Calculated properties

Q: What does DFT-PBEsol give for InGaAlSb₃ (Imm2) (-2% biaxial strain in the (100) plane)?
A: The longest distance from Al to its first shell of neighbours is 2.669 Å and the strain normal to the (100) plane is 1.428 %.

Task: estimate the DFT-PBE result for BaCo9P5 (P63/mmc).
Answer: net magnetic moment 0.00 μB/atom

Q: What does Tersoff (force field) give for ordered Si₀.₅Ge₀.₅ (P2₁/m) (-2.4% biaxial strain in the (001) plane)?
A: The volume is 20.5 Å³/atom.

Q: What does PET-OMAD-S (machine-learned potential) give for Hf4ZrN5 (I4/m) (+0.8% biaxial strain in the (001) plane)?
A: The energy relative to the unstrained cell is 2.883 meV/atom and the mean in-plane stress, positive in tension is 4.950 GPa.

Task: estimate the DFT-PBEsol result for TaNbAl6 (Cmmm) (-1.5% biaxial strain in the (010) plane).
Answer: lowest optical phonon at the zone centre (negative if imaginary) 148.5 cm⁻¹

Task: estimate the r²SCANh result for La₂NiSnO₆ (P2₁/c) (+1% biaxial strain in the (001) plane).
Answer: net magnetic moment 0.20 μB/atom

Q: What does DFT-PBEsol give for C54-titanium disilicide (+1.5% uniaxial strain along [100], other dimensions held)?
A: The calculated band gap is 0.00 eV.
When unstrained TiSi2 (Fddd) is measured, the band gap is 0 eV (a metal, no gap).

Task: estimate the PBE+D3(BJ) result for Hf₂ZrTiS₈ (P2/m) (+4.5% uniaxial strain along [010]).
Answer: lowest optical phonon at the zone centre (negative if imaginary) -56.88 cm⁻¹